Calculated properties

Task: estimate the DFT (PBE) result for AuPdSn2 [P-3m1, no. 164].
Answer: cell volume per atom 22 Å3/atom

Task: estimate the PBE+D3(BJ) result for Sn3Hf3S6Te4Se2 [P3].
Answer: cell volume per atom 26 Å3/atom

Q: What does DFT-LDA give for β-Sn?
A: The cell volume per atom is 26 Å3/atom.
Experimentally, Sn (I41/amd) has a volume of 27.06 Å³/atom (298 K, diffraction).

Task: estimate the PBE+D3(BJ) result for NbSe2Br2 [P-1, no. 2].
Answer: cell volume per atom 25 Å3/atom
As measured, it has a volume of 26.08 Å³/atom (293 K, diffraction).

Task: estimate the SevenNet-l3i5 (machine-learned potential) result for Be2LaScO5 [Cc, no. 9].
Answer: cell volume per atom 11 Å3/atom

Q: What does rigid-ion Morse (force field) give for BaZrO3 [Imma, no. 74]?
A: The cell volume per atom is 15 Å3/atom.
In experiments on BaZrO3 (Pm-3m), the volume is 14.73 Å³/atom (diffraction).

Task: estimate the DFT-LDA result for CuInHfO4 [Imma] (remark: doubtful: a reported test of magnetic order or of stability may not show what is said of it).
Answer: cell volume per atom 12 Å3/atom

Task: estimate the DFT (PBEsol) result for Hf4CN [Cmmm, no. 65].
Answer: cell volume per atom 15 Å3/atom

Task: estimate the MACE-MPA-0 (machine-learned potential) result for SnPb2Mg3Se6 [C2/m, no. 12].
Answer: cell volume per atom 25 Å3/atom

Q: What does PET-OMat-S (machine-learned potential) give for ordered TlAl0.5In0.5Se2 [I-42m, no. 121]?
A: The cell volume per atom is 29 Å3/atom.

Task: estimate the DFT-LDA result for HfScN2 [P4/mmm, no. 123].
Answer: cell volume per atom 11 Å3/atom

Q: What does DFT (PBEsol) give for ordered Si0.5Ge0.5 [R-3m, no. 166]?
A: The cell volume per atom is 21 Å3/atom.

Q: What does MACE-MPA-0 (machine-learned potential) give for IrGe [Pnma]?
A: The cell volume per atom is 16 Å3/atom.
In experiments on it, the volume is 15.37 Å³/atom (diffraction).

Q: What does MEAM (force field) give for CoAl [R-3m, no. 166]?
A: The cell volume per atom is 13 Å3/atom.

Q: What does DFT-LDA give for cubic CdF2?
A: The cell volume per atom is 12 Å3/atom.
As measured, it has a volume of 13.03 Å³/atom (diffraction).

Task: estimate the TPSS result for Li3NbTe4 [P-43m, no. 215].
Answer: cell volume per atom 38 Å3/atom